Simulation summary

PBEsol run on CoSi (Pnma, No. 62), under uniaxial strain of +1% in the [010] direction, other dimensions fixed (remark: without LO-TO splitting) finished: highest phonon wavenumber at q = 0 (without LO–TO splitting) = 457 cm-1; vs measured: unstrained CoSi (B20 cubic, P213): highest zone-centre phonon = 423.4 cm⁻¹ (single crystal, 40 K, inelastic neutron scattering)
PBEsol run on Ca2InZn2 (Immm, No. 71) (remark: without LO-TO splitting) finished: highest phonon wavenumber at q = 0 (without LO–TO splitting) = 196 cm-1
r2SCAN run on NiSn (P63/mmc), -0.75% uniaxial strain along [0001] (remark: without LO-TO splitting) finished: highest phonon wavenumber at q = 0 (without LO–TO splitting) = 264 cm-1
PBEsol run on Sc2Se3 (Pnma), +3% biaxial strain in the (001) plane (remark: without LO-TO splitting) finished: highest phonon wavenumber at q = 0 (without LO–TO splitting) = 268 cm-1
SevenNet-0 (machine-learned potential) run on Bi2O6SnZn (R3, No. 146) (remark: without LO-TO splitting) finished: highest phonon wavenumber at q = 0 (without LO–TO splitting) = 584 cm-1
HSE06 run on CaPt2TiZr (I-4m2, No. 119) (remark: without LO-TO splitting) finished: highest phonon wavenumber at q = 0 (without LO–TO splitting) = 269 cm-1
r2SCAN run on AsIn2 (P6_3/mmc, No. 194) (remark: without LO-TO splitting) finished: highest phonon wavenumber at q = 0 (without LO–TO splitting) = 122 cm-1
r2SCAN run on NbO4Tl (Pnc2, No. 30), in the InNbO4 lattice (remark: without LO-TO splitting) finished: highest phonon wavenumber at q = 0 (without LO–TO splitting) = 851 cm-1
MEAM (force field) run on rock-salt NTi (Fm-3m, No. 225), +2% (111) biaxial strain, out-of-plane dimension fixed (remark: without LO-TO splitting) finished: highest phonon wavenumber at q = 0 (without LO–TO splitting) = 513 cm-1
vdW-DF-C09 run on Br2HSc (P6_3/mmc, No. 194) (remark: without LO-TO splitting) finished: highest phonon wavenumber at q = 0 (without LO–TO splitting) = 1114 cm-1
PBEsol run on Ca2SnTe3 (Immm), +2% uniaxial strain along [010] (remark: without LO-TO splitting) finished: highest phonon wavenumber at q = 0 (without LO–TO splitting) = 182 cm-1
PBEsol run on HgPtTi (P4/nmm, No. 129), +3.6% [100]/[001] shear strain (remark: without LO-TO splitting) finished: highest phonon wavenumber at q = 0 (without LO–TO splitting) = 265 cm-1
r2SCAN run on Al3Ru2 (I4/mmm, No. 139), under uniaxial strain of +2% in the [100] direction, other dimensions fixed (remark: without LO-TO splitting) finished: highest phonon wavenumber at q = 0 (without LO–TO splitting) = 412 cm-1
SevenNet-l3i5 (machine-learned potential) run on Al2MoTi (P4/mmm, No. 123) (remark: without LO-TO splitting) finished: highest phonon wavenumber at q = 0 (without LO–TO splitting) = 365 cm-1
SevenNet-0 (machine-learned potential) run on AlGeP (R3m, No. 160) (remark: without LO-TO splitting) finished: highest phonon wavenumber at q = 0 (without LO–TO splitting) = 392 cm-1
PBEsol run on Cl4Cs2F2Ge (I4/mmm, No. 139) (remark: without LO-TO splitting) finished: highest phonon wavenumber at q = 0 (without LO–TO splitting) = 572 cm-1
PET-OMat-S (machine-learned potential) run on KLaS2 (R-3m), +3% uniaxial strain along [1-100], other dimensions held (remark: without LO-TO splitting) finished: highest phonon wavenumber at q = 0 (without LO–TO splitting) = 227 cm-1
PBEsol run on HfPt6Si4 (P-6m2, No. 187) (remark: without LO-TO splitting) finished: highest phonon wavenumber at q = 0 (without LO–TO splitting) = 457 cm-1
optB88-vdW run on AlAsSeSn (P3m1, No. 156) (remark: without LO-TO splitting) finished: highest phonon wavenumber at q = 0 (without LO–TO splitting) = 347 cm-1
rVV10 run on BrI (P2_1/c, No. 14) (remark: without LO-TO splitting) finished: highest phonon wavenumber at q = 0 (without LO–TO splitting) = 200 cm-1
PET-OMAD-S (machine-learned potential) run on O6Ru2Sr (P-31m, No. 162), +1.5% [1-100]/[0001] shear strain (remark: without LO-TO splitting) finished: highest phonon wavenumber at q = 0 (without LO–TO splitting) = 718 cm-1; vs measured: unstrained O6Ru2Sr (layered hexagonal, Ru honeycomb, P-31m): highest zone-centre phonon = 632.5 cm⁻¹ (powder, 300 K, polarized Raman)
r2SCAN+D3(BJ) run on S2Se2SnV (Pm, No. 6), pressure: 6 GPa (remark: without LO-TO splitting) finished: highest phonon wavenumber at q = 0 (without LO–TO splitting) = 327 cm-1
r2SCAN run on AsB5N4 (I-4, No. 82) (remark: without LO-TO splitting) finished: highest phonon wavenumber at q = 0 (without LO–TO splitting) = 1035 cm-1
HSE06 run on CdZn3S3Te (P3m1), +1.5% uniaxial strain along [1-100] (remark: without LO-TO splitting) finished: highest phonon wavenumber at q = 0 (without LO–TO splitting) = 330 cm-1
r2SCAN run on BaMn2Sn2 (I4/mmm, No. 139), +1.5% [100]/[001] shear strain (remark: without LO-TO splitting) finished: highest phonon wavenumber at q = 0 (without LO–TO splitting) = 189 cm-1
PBEsol run on AlBN2 (R3m, No. 160), (0001) in-plane biaxial strain of +1% (remark: without LO-TO splitting) finished: highest phonon wavenumber at q = 0 (without LO–TO splitting) = 1019 cm-1
PBEsol run on AuIn4Ni (P4/mmm, No. 123) (remark: without LO-TO splitting) finished: highest phonon wavenumber at q = 0 (without LO–TO splitting) = 187 cm-1
PBEsol run on LaSc4 (I4/m, No. 87) (remark: without LO-TO splitting) finished: highest phonon wavenumber at q = 0 (without LO–TO splitting) = 184 cm-1
PET-OMat-S (machine-learned potential) run on Lu6TeS12 (R-3), on the lattice of Sc6TeS12 (remark: without LO-TO splitting) finished: highest phonon wavenumber at q = 0 (without LO–TO splitting) = 358 cm-1
PET-OMAD-S (machine-learned potential) run on CN2NbZr2 (Imm2, No. 44) (remark: without LO-TO splitting) finished: highest phonon wavenumber at q = 0 (without LO–TO splitting) = 606 cm-1
r2SCAN run on As2Ga6InP5 (R3m, No. 160), uniaxial [11-20] strain of -1.5% (remark: without LO-TO splitting) finished: highest phonon wavenumber at q = 0 (without LO–TO splitting) = 384 cm-1
PBEsol run on Mg4ZnCd3Hg4 (P-43m) (remark: without LO-TO splitting) finished: highest phonon wavenumber at q = 0 (without LO–TO splitting) = 212 cm-1